Calculations on MnAlSb2O6 (P-1, triclinic) with r2SCAN+rVV10 yield a formation energy of -2.1 eV/atom.
Calculations on Cs3Sb (P63/mmc) with r2SCAN+rVV10 yield a magnetization M of 0.0 μB per atom.
Calculations on Cd2TeSe (R3m, rhombohedral) with HSE06 yield a computed band gap of 1.1 eV.
Calculations on Ti4Fe5Sb4 (P-43m, cubic) with PBE yield a maximum local magnetic moment of 0.28 μ_B, a net magnetization of 0.07 T, a magnitude of the spin polarisation of the Fermi-level density of states of 4 % and an energy of the lowest non-ferromagnetic order relative to the ferromagnetic state of 1 meV per magnetic atom.
Calculations on PmZnSbO (P4/nmm, tetragonal) with HSE06 (remark: 4f levels left out) yield a computed band gap of 0.8 eV.
With PBE, we obtain for AlCrO3 (R3c, rhombohedral) a formation energy of -2.4 eV/atom.
With r2SCAN, we obtain for YNbO4 (P2/c, monoclinic) a clamped-ion permittivity ε_∞ computed with the r2SCAN functional of 4.55.
With PBEsol+DMFT at 600 K, paramagnetic, we obtain for Mg2FeO4 (C2/m, monoclinic) (double counting: following, kelvin: 600) a paramagnetic bandgap E_g calculated with DMFT of 0.8 eV, a largest long-lived local moment along one axis in paramagnetic DMFT of 3.8 μ_B and a largest instantaneous local magnetic moment along one axis from DMFT of 3.93 μ_B.
Calculations on La3Cu4ThO12 (Im-3, cubic) with r2SCAN yield a magnetization M of 0.0 μB per atom.
Calculations on Ca2CrO3 (Immm, orthorhombic) with r2SCAN yield a maximum local magnetic moment of 2.59 μ_B, a net magnetization of 0.00 T and an energy of the lowest non-ferromagnetic order relative to the ferromagnetic state of -354 meV per magnetic atom.
Calculations on Rb2AgFeCl6 (C2/m, monoclinic) with r2SCAN+U+rVV10 yield a formation energy of -1.5 eV/atom.
Calculations on Rb2GeF6 (P63mc) with r2SCAN yield a crystal density of 4.05 g cm⁻³, a decomposition energy (negative if stable) of -63 meV atom⁻¹ and a cohesive energy per atom of 4.19 eV/atom.
Calculations on Co2Al2Si (P-4c2, tetragonal) with PBE yield a formation energy of -0.4 eV/atom.
With r2SCAN, we obtain for GdSF (P4/nmm, tetragonal) a V/N of 17 Å3/atom. Experiment gives it a volume of 16.75 Å³/atom (diffraction).
With r2SCAN, we obtain for Na2FeO3 (Cmcm, orthorhombic) a V/N of 15 Å3/atom.
With r2SCAN, we obtain for NaCuMnTe2 (P6_3/mmc, hexagonal) a magnetization M of 0.0 μB per atom.
Calculations on Sr2MnAlO5 (Ima2) with HSE06 yield a redshift of the HSE06 gap E_g upon FM alignment of the moments of 1.94 eV and a HSE06 electronic gap with all magnetic moments aligned parallel of 0.93 eV.
With r2SCAN, we obtain for V3CN (Pnnm, orthorhombic) a crystal density of 6.01 g cm⁻³, a decomposition energy (negative if stable) of 57 meV atom⁻¹, a cohesive energy per atom of 6.15 eV/atom and a total DOS at the Fermi energy of 0.60 per eV per atom.
With r2SCAN+U, we obtain for Na2WTcO6 (C2/m, monoclinic) a magnetization M of 0.0 μB per atom.
Calculations on double perovskite Cs2KTbCl6 with r2SCAN0 (remark: 4f moments left out) yield a magnetization M of 0.0 μB per atom.
Calculations on K2Cu2HfS4 (C222, orthorhombic) with r2SCAN+rVV10 yield a V/N of 22 Å3/atom.
Calculations on TlAs4O6F (P1, triclinic) with rev-vdW-DF2 yield a formation energy of -1.3 eV/atom.
With r2SCAN, we obtain for Li2Ga (Cmcm, orthorhombic) a V/N of 15 Å3/atom. Experiment gives it a volume of 15.83 Å³/atom (diffraction).
With HSE06, we obtain for SrCa(CO3)2 (R-3, rhombohedral) a computed E_g^dir of 7.11 eV.
Calculations on SrRhSnF (P4/nmm, tetragonal) with r2SCAN yield a magnetization M of 0.0 μB per atom.
Calculations on KO (I4/mmm) with r2SCAN+U yield a computed band gap of 1.1 eV.
With r2SCAN+U, we obtain for Co2TeO6 (P2_12_12, orthorhombic) a magnetization M of 0.0 μB per atom.
Calculations on V5O11 (C2, monoclinic) with r2SCAN yield a magnetization M of 0.1 μB per atom.
Calculations on Tm5MgAl2 (Fmmm, orthorhombic) with a learned potential, on a structure that the potential relaxed and DFT didn't yield a volume of the MLFF-optimized structure without DFT optimization of 25.68 Å3/atom, a formation energy from a machine-learning potential on its own relaxed structure without DFT relaxation of -0.195 eV/atom and a ΔE_MLIP vs. competing phases (MLIP-relaxed, not DFT-relaxed) of 60 meV atom⁻¹.
Calculations on C15 ZrZn2 (Fd-3m, cubic) with PBE yield an elastic shear modulus of 61.5 GPa and an elastic modulus (E) of 154 GPa.
Calculations on FeP2O6 (I-42m) with r2SCAN+U yield a maximum local magnetic moment of 3.38 μ_B, a net magnetization of 0.00 T and an energy of the lowest non-ferromagnetic order relative to the ferromagnetic state of -1 meV per magnetic atom.
With r2SCAN+rVV10, we obtain for NiFeGa2S5 (R3m, rhombohedral) a magnetization M of 0.0 μB per atom.